First-principles data

- HgIn (R-3m), (11-20) surface, 9.3 Å film: PET-OMat-S (machine-learned potential) γ_surf 0.3 J/m^2
- pyrite palladium diselenide, neutral Pd vacancy, 24-atom cell, Pd-rich: optB88-vdW (remark: doubtful: it includes the strain energy of another functional's geometry) formation enthalpy 0.3 eV
- tetragonal Nb2Ti2CN3 (I4/mmm), P substituting for N (next to 2 Nb and 4 Ti), 1 in 12: LDA substitution energy 3.6 eV
- beta-Hg (I4/mmm), (100) surface, 13.3 Å film: PBEsol γ_surf 0.4 J/m^2
- alpha-PbO2-type tin dioxide(100) surface (Pbcn), 7.1 Å film: PBE calculated E_gap 1.3 eV; vs lab value: SnO2 (Pbcn): band gap 3.79 eV (film, (100) face, optical transmittance)
- trigonal Al3As2Sb (P3m1), Si substituting for Sb, 1 in 4: PBEsol length of lattice vector a 4.077 Å, lattice parameter c 10.16 Å, average distance from the dopant site to its 4 nearest neighbors 2.428 Å, relative change in volume per atom -2.401 %
- monoclinic PdPtGeSi(001) surface (P21/m), 6.1 Å film: RPBE (remark: doubtful: it includes the strain energy of another functional's geometry) γ_surf 0.9 J/m^2
- trigonal Sn2Ge3Si7 (P3m1), P substituting for Si (site 6 of 7), 4.76% P: r2SCAN electronic density of states near the Fermi level (within about 0.4 eV) 0.132 states/eV per atom
- LiPd7 (Fm-3m), Mg substituting for Li, 1 in 4: PBE (remark: doubtful) electronic density of states near the Fermi level (within about 0.4 eV) 1.132 states/eV per atom
- rhombohedral Co6Ir (R-3): PBEsol softest optical mode frequency at q = 0 (negative if unstable) 135.5 cm^-1
- CoAl2 (P-3m1), (11-20) surface, 5.5 Å film: BLYP γ_surf 1.1 J/m^2
- Pd2Cd3HgAl2 (Pm): r2SCAN (remark: doubtful: it includes the strain energy of another functional's geometry) formation energy -0.2 eV atom⁻¹
- monoclinic CaSrN(110) surface (P2/m), 6.3 Å film: r2SCAN mean NN distance 2.372 Å, slab thickness d between the centres of the outermost atoms 4.804 Å, minimum distance between any two atoms 2.302 Å
- tetragonal cupric oxide (CuO) (P42/mmc), (101) surface plane, 10.3 Å film: PBE work function Φ 5.4 eV; vs lab value: CuO (tenorite, C2/c): work function 5.3 eV
- monoclinic AlGaS3 (C2/m), Ge substituting for Ga, 16.7% Ge: LDA (remark: doubtful) total magnetization of the cell 0.500 μ_B, max. atomic spin moment ms 0.099 μ_B
- Hf2Ti2AuZn (Cm): PW91 electronic density of states near the Fermi level (within about 0.4 eV) 0.748 states/eV per atom, enthalpy of mixing ΔH_mix from the C2/m end members Hf4AuZn and Ti4AuZn 10.74 meV per atom